Simulation summary

[SevenNet-0 (machine-learned potential)] Al3YIn2N6 (space group Cm, monoclinic): E_f = -0.9 eV atom⁻¹
[PBE] TaBiSn2O6 (space group R-3, rhombohedral): E_f = -1.7 eV atom⁻¹
[r2SCAN] In2GaSb3 (space group P3m1) (remark: doubtful: it includes the strain energy of another functional's geometry): E_f = -0.2 eV atom⁻¹
[PBEsol] Zn3Cs2N2S (space group P6/mmm, hexagonal) (remark: doubtful: it includes the strain energy of another functional's geometry): E_f = -0.1 eV atom⁻¹
[PBEsol] Al2LaBaGe2 (space group Pmm2, orthorhombic): E_f = -0.6 eV atom⁻¹
[PET-MAD-S 1.6 (machine-learned potential)] ordered Ge2.5Si0.5N4 (space group I-4, tetragonal): E_f = -0.3 eV atom⁻¹
[MACE-MPA-0 (machine-learned potential)] NiPtCo2 (space group Cmmm, orthorhombic): E_f = 0.0 eV atom⁻¹
[PET-MAD-S 1.6 (machine-learned potential)] HfTiGe2 (space group P21/m): E_f = -0.6 eV atom⁻¹
[rSCAN] CoPt (space group Pmma) (remark: doubtful: it includes the strain energy of another functional's geometry): E_f = -0.1 eV atom⁻¹ [experiment: CoPt (P4/mmm): formation enthalpy -25 kJ/mol (thermochemical compilation)]
[r2SCAN] Lu2Y2La2O9 (space group P3m1, trigonal): E_f = -3.7 eV atom⁻¹
[PBE+D3] Ga2TeSe (space group R3m): E_f = -0.5 eV atom⁻¹
[PBE+U] Mn4TbCa3O12 (space group Pm, monoclinic): E_f = -2.7 eV atom⁻¹
[PBE+U] VTi2NaF11 (space group C2/m, monoclinic): E_f = -3.5 eV atom⁻¹
[PET-OMat-S (machine-learned potential)] Mo6W (space group Fmmm, orthorhombic): E_f = 0.0 eV atom⁻¹
[LDA] Ni2AsCl (space group P4mm, tetragonal) (remark: doubtful: it includes the strain energy of another functional's geometry): E_f = -0.2 eV atom⁻¹
[r2SCAN] ordered Mg0.375Zn0.625O (space group P3m1, trigonal), P3m1 ordered phase, 38% dissimilar pairs (remark: doubtful: it includes the strain energy of another functional's geometry): E_f = -2.1 eV atom⁻¹